{"formula": "TlGaSSe", "sg": "No. 12", "case": "-3% uniaxial strain parallel to [100]", "xc": "LDA", "calculated minimum vertical band gap [eV]": 0.742}
{"formula": "AgTi", "sg": "No. 187", "xc": "r²SCAN", "enthalpy of formation [eV per atom]": 0.0, "measured": "AgTi (P4/nmm): formation enthalpy = -3.199 kJ/mol (powder, direct synthesis calorimetry)"}
{"formula": "La3AlO", "sg": "No. 221", "case": "+2.25% shear, axes [110] and [001]", "xc": "LAK", "calculated band gap E_g [eV]": 0.0}
{"formula": "MgCdZn2Se2S2", "sg": "No. 5", "case": "ε_biax = -0.75% in the (001) plane", "xc": "GGA-PBEsol", "remark": "without LO-TO splitting", "maximum zone-center phonon frequency (no LO-TO splitting) [cm⁻¹]": 358}